Calculations on ordered Cd0.5Hg0.25Zn0.25S (space group P3m1) (biaxial ε_∥ = +0.8%, (0001) plane) with Stillinger-Weber (force field) yield a cell volume per atom of 23.7 Å^3/atom.
With DFT (PBE), we obtain for Pb3SnTi2O9 (space group Pmm2) a cell volume per atom of 14.6 Å^3/atom.
Calculations on Ag2BiPO6 (space group R3) with SevenNet-l3i5 (machine-learned potential) yield a cell volume per atom of 13.3 Å^3/atom.
Calculations on NbWO5 (space group Amm2) (biaxial ε_∥ = -2.4%, (001) plane) with SevenNet-0 (machine-learned potential) yield a cell volume per atom of 13.8 Å^3/atom.
Calculations on CSiO4 (space group F-43m) with r2SCAN meta-GGA yield a cell volume per atom of 13.3 Å^3/atom.
With DFT-LDA, we obtain for MgZnCu (space group Imma) (uniaxial strain ε = +2.4% along [100]) a cell volume per atom of 14.2 Å^3/atom.
With PET-OMat-S (machine-learned potential), we obtain for ordered GaAs0.8Sb0.2 (space group Cm) (uniaxial strain ε = +1.5% along [010]) a cell volume per atom of 25.2 Å^3/atom.
With DFT-LDA, we obtain for Sr2ZrSnO6 (space group I4/m) a cell volume per atom of 13.2 Å^3/atom.
Calculations on fcc Sn (uniaxial strain ε = -1.2% along [111]) with DFT (PBEsol) (remark: doubtful: the k-mesh, or the interpolation on it, may be too coarse) yield a cell volume per atom of 26.7 Å^3/atom. Measurements on unstrained Sn (I41/amd) find a volume of 27.05 Å³/atom (diffraction).
With DFT (PBEsol), we obtain for HfSnO4 (space group I41/a) (under 8 GPa pressure) a cell volume per atom of 10.8 Å^3/atom.
With DFT (PBEsol), we obtain for K4Sb3Br3 (space group Cm) a cell volume per atom of 36.0 Å^3/atom.
Calculations on Ba2AlTaO6 (space group Fm-3m) with r2SCAN meta-GGA yield a cell volume per atom of 12.7 Å^3/atom.
With WC, we obtain for cubic perovskite RbMgF3 a cell volume per atom of 13.5 Å^3/atom.
With GFN1-xTB (tight binding), we obtain for Ga4Al4NP7 (space group Cm) a cell volume per atom of 20.8 Å^3/atom.
With SevenNet-l3i5 (machine-learned potential), we obtain for Zr2Al (space group I4/mcm) (biaxial ε_∥ = -1%, (001) plane) a cell volume per atom of 21.0 Å^3/atom.
Calculations on ordered Mg1.5Zn1.5Al2N4 (space group C2) (uniaxial strain ε = -3% along [010]) with MACE-MPA-0 (machine-learned potential) yield a cell volume per atom of 11.5 Å^3/atom.
With MACE-MPA-0 (machine-learned potential), we obtain for PbSi5 (space group P3m1) (uniaxial strain ε = +1.2% along [0001]) a cell volume per atom of 23.6 Å^3/atom.
With PET-MAD-S 1.6 (machine-learned potential), we obtain for CsKPtCl3Br3 (space group R3m) a cell volume per atom of 31.0 Å^3/atom.
With DFT-LDA, we obtain for B3 AlP a cell volume per atom of 20.0 Å^3/atom.
With PBE+D3(BJ), we obtain for NbSSe (space group P-3m1) a cell volume per atom of 19.9 Å^3/atom.
With PET-OMat-S (machine-learned potential), we obtain for Cu3O4 (space group I41/amd) (remark: doubtful: it relaxed to a cell whose proportions differ from the given one's by over 8%) a cell volume per atom of 11.1 Å^3/atom.
Calculations on CoNi2Si6 (space group Cmmm) with PET-OMat-S (machine-learned potential) yield a cell volume per atom of 13.0 Å^3/atom.
Calculations on Na3As-type Na3Sb with SevenNet-l3i5 (machine-learned potential) yield a cell volume per atom of 29.9 Å^3/atom. In the lab, Na3Sb (P63/mmc) shows a volume of 29.48 Å³/atom (diffraction).
With PBE+D3(BJ), we obtain for ordered MoVS3.5Te0.5 (space group P3m1) a cell volume per atom of 17.6 Å^3/atom.
Calculations on CoCu3 (space group Cmme) with DFT (PBEsol) yield a cell volume per atom of 11.2 Å^3/atom.
With PBE+D3(BJ), we obtain for SnO2 (space group P63mc) a cell volume per atom of 13.3 Å^3/atom. In the lab, SnO2 (P42/mnm) shows a volume of 11.92 Å³/atom (diffraction).
With CHGNet 0.3.0 (machine-learned potential), we obtain for FePdCo2 (space group I4/mmm) (biaxial ε_∥ = +2.4%, (001) plane) a cell volume per atom of 12.4 Å^3/atom.
With DFT (PBEsol), we obtain for Ba2BiTaO6 (space group Amm2) (initial space group Cm) a cell volume per atom of 16.7 Å^3/atom.
Calculations on Pb2ScTaO6 (space group P4/mmm) with DFT-LDA yield a cell volume per atom of 13.0 Å^3/atom.
Calculations on LiSbSe2 (space group Cm) (biaxial ε_∥ = +1.5%, (001) plane) with DFT-LDA yield a cell volume per atom of 22.8 Å^3/atom.
Calculations on low cristobalite (SiO2) with DFT (PBEsol) yield a cell volume per atom of 14.9 Å^3/atom. Experimentally, it has a volume of 14.36 Å³/atom (301 K, diffraction).
Calculations on MnBi (space group P63/mmc) (biaxial ε_∥ = -0.75%, (11-20) plane) with DFT-LDA yield a cell volume per atom of 20.2 Å^3/atom.